Calculated properties

## Re-Pt-Zn compound RePt6Zn [P4/mmm]
SevenNet-0 (machine-learned potential) results
remark: without LO-TO splitting
top optical phonon: 144 cm⁻¹

## orthorhombic zinc silicon nitride, +3% shear strain between [001] and [100]
r2SCAN meta-GGA results
mean electron mass: 0.34 electron masses

## Sn2Ge2SSe3 [I4/mmm], at 4 GPa
r2SCAN meta-GGA results
lattice constant a: 5.658 Å
lattice constant c: 11.36 Å
density: 5.951 g/cm³
mean distance to the nearest neighbour: 2.806 Å
shortest distance from S to its first shell of neighbours: 2.768 Å
longest distance from S to its first shell of neighbours: 2.829 Å

## ordered Cd0.5Hg0.5S0.25Te0.75 [P3m1], +0.5% biaxial strain in the (0001) plane
r²SCAN+D4+SOC results
volume: 32.5 Å³ per atom

## tetragonal yttrium disilicide
HSE06 hybrid DFT results
computed band gap: 0.00 eV
observed: YSi2 (phase not stated): band gap = 0 eV (metallic, no gap)

## La-Ni compound La3Ni2 [I4/mmm]
DFT (PBEsol) results
density of states within about 0.2 eV of the Fermi level: 1.233 states/eV per atom
shear modulus (Hill average): 11.09 GPa
Young's modulus (Hill average): 30.62 GPa
elastic constant C11: 83.30 GPa
elastic constant C12: 41.01 GPa
elastic constant C13: 27.20 GPa

## Rh2ZnPdBi8 [I4/mmm]
r2SCAN meta-GGA results
volume: 26.1 Å³ per atom

## NaNbO3 (sodium niobium oxide) [Pm-3m]
DFT (PBEsol) results
volume: 12.3 Å³ per atom
observed: volume = 12.24 Å³/atom (diffraction)